ThCr2Si2-type barium iron arsenide, +1.6% uniaxial strain along [001]; GGA-PBE; V/N 20.3 Å^3/atom; vs measured: unstrained BaFe2As2 (I4/mmm): volume = 20.43 Å³/atom (293 K, diffraction)
Pb4Zr2Sb2O13 (space group Imm2, #44), -3.6% uniaxial strain along [100], other dimensions held; GGA-PBEsol; average electron effective mass 0.34 m_0